Simulation summary

| compound | symmetry | case | theory | remark | result | observed |
|---|---|---|---|---|---|---|
| Ag$_{2}$Cr$_{3}$NbS$_{8}$ | R-3m | up-up-down spin configuration | DFT (PBEsol) | - | largest atomic spin magnetic moment 2.686 μ_B; magnetic energy difference ΔE vs. the FM-start calculation 20.86 meV per Cr atom; D(E) averaged from about 0.4 eV below to about 0.4 eV above E$_{F}$ 0.346 states/eV per atom; electron spin polarization in an energy window around E$_{F}$ 18.66 % | - |
| CaCoGe$_{2}$Ru | I-4m2 | +1.6% strain applied along the [001] axis | r2SCAN meta-GGA | - | unit cell dimension a 4.077 Å; lattice constant c 10.37 Å; density 6.654 g cm⁻³; average nearest-neighbor distance ⟨d$_{NN}$⟩ 2.540 Å; shortest Ca–neighbor distance in the first coordination shell 3.191 Å; maximum first-shell bond length around calcium 3.298 Å | - |
| KIBr2 | P63/mmc | - | PET-MAD-S 1.6+D3(BJ) (machine-learned potential) | doubtful: it relaxed to a cell whose proportions differ from the given one's by over 8%; without LO-TO splitting | maximum zone-center phonon frequency (no LO-TO splitting) 212 cm⁻¹ | - |
| FrKNaSb | P-3m1 | - | HSE06 hybrid DFT | - | formation energy -0.46 eV/atom | - |
| HfNb$_{3}$O$_{8}$ | R-3m | (0001) biaxial strain, ε = -1% | r2SCAN meta-GGA | - | D(E) averaged from about 0.4 eV below to about 0.4 eV above E$_{F}$ 0.879 states/eV per atom | - |
| CCo$_{3}$Rh | Pm-3m | - | HSE06 hybrid DFT | - | total magnetic moment per atom 1.40 μB/atom | - |
| AsCLu$_{3}$ | Cmcm | - | r2SCAN meta-GGA | - | density 10.28 g cm⁻³; average nearest-neighbor distance ⟨d$_{NN}$⟩ 2.501 Å; unit cell dimension a 3.712 Å; unit-cell edge length b 11.73 Å; lattice constant c 9.085 Å; average nearest-neighbor distance at the 2-coordinate Lu site 2.416 Å | - |
| R-phase NiTi | P-3 | (0001) biaxial strain, ε = -1% | MEAM (force field) | - | volume 13.3 Å³/atom | unstrained NiTi (P-3): volume = 13.66 Å³/atom (diffraction) |
| FeRh2Al3 | P4/mmm | - | DFT (PBEsol) | - | formation energy -0.86 eV/atom | - |
| BeMnS$_{2}$ | I-42d | - | SevenNet-0 (machine-learned potential) | without LO-TO splitting | maximum zone-center phonon frequency (no LO-TO splitting) 490 cm⁻¹ | - |
| cubic Cl$_{3}$KMn | - | (111) biaxial strain, ε = -2% | PBEsol+DMFT | - | max. long-lived d moment (PM state) 4.845 μ_B; maximum instantaneous local moment of a d shell 4.861 μ_B | - |
| Ba3Au2Zn2P4 | P-3m1 | -2% biaxial strain in the (0001) plane | r2SCAN meta-GGA | - | D(E) averaged from about 0.4 eV below to about 0.4 eV above E$_{F}$ 0.179 states/eV per atom; average of the two in-plane principal stresses (tension taken as positive) -2.675 GPa | - |